First-principles data

Q: What does GGA-PBEsol give for trigonal RbCaSbBr6 (P-31c, No. 163)?
A: The average volume per atom is 38 Å^3/atom.

Q: What does HSE give for tetragonal TaNb9 (P4/mmm, No. 123) (remark: doubtful: the k-mesh, or the interpolation on it, may be too coarse)?
A: The density of electronic states g(E) within roughly 0.2 eV on either side of the Fermi level is 1.207 states/eV per atom.

Task: estimate the BEEF-vdW result for Pd7Pb (Fm-3m) (at 6 GPa).
Answer: average volume per atom 16 Å^3/atom

Task: estimate the PET-OMat-S (machine-learned potential) result for orthorhombic Mg2Cd2ZnS5 (Imm2, No. 44).
Answer: average volume per atom 24 Å^3/atom

Q: What does GGA-PBEsol give for SrPr2Sc2O7 (I4/mmm)?
A: The unit-cell parameter a is 4.017 Å, the unit-cell parameter c is 20.38 Å, the calculated density is 5.770 g/cm^3 and the mean NN distance is 2.139 Å.

Task: estimate the GGA-PBEsol result for tetragonal Fe4Ni5 (I4/m, No. 87) (pressure: 15 GPa).
Answer: volumetric strain -6.045 %

Q: What does OFR2 give for tetragonal HfTiZr2Ta4Ge4 (P4mm, No. 99)?
A: The density of electronic states g(E) within roughly 0.4 eV on either side of the Fermi level is 0.528 states/eV per atom.

Task: estimate the MS-B86bl result for rhombohedral Zr6CSn (R-3, No. 148).
Answer: E_f -0.4 eV per atom

Q: What does GGA-PBEsol give for cubic Cs2LiRuC6N6 (Fm-3m, No. 225)?
A: The density of electronic states g(E) within roughly 0.4 eV on either side of the Fermi level is 0.335 states/eV per atom, the spin polarization ratio near the Fermi energy is -43.81 % and the largest atomic spin magnetic moment is 0.639 Bohr magnetons.

Task: estimate the DFT-LDA result for Nb3Se2 (I4/mmm) (remark: doubtful: it includes the strain energy of another functional's geometry).
Answer: E_f -0.6 eV per atom

Q: What does r2SCAN+D4 give for C22H14N2O2S (C2/c) (-0.8% biaxial strain in the (100) plane)?
A: The average volume per atom is 10 Å^3/atom.
Experiment gives unstrained C22H14N2O2S (C2/c) a volume of 10.67 Å³/atom (293 K, diffraction).

Q: What does SCAN+rVV10 give for Cs3FeO4 (I4/mmm)?
A: The magnetization M is 0.6 μ_B/atom.

Q: What does HSE give for monoclinic Cu8Sn3 (C2/m, No. 12)?
A: The calculated VBM–CBM gap is 0.0 eV.

Task: estimate the QSGW result for orthorhombic K2TlPO4 (Imm2, No. 44).
Answer: lowest photon energy hν with α ≥ 10 μm⁻¹ 7.327 eV, reflectance (589 nm) 5.877 %, n(589 nm) 1.640, Im(ñ) at 589 nm 0.000, n(193 nm) 1.885 and Im(ñ) at 193 nm 0.000

Q: What does r2SCAN+D3(BJ) give for CdB2O4 (I4/m)?
A: The harmonic average of the effective mass of holes over crystal directions is 1.466 m_e.

Task: estimate the DFT-LDA result for hexagonal RbKNaP (P63mc, No. 186).
Answer: E_f -0.3 eV per atom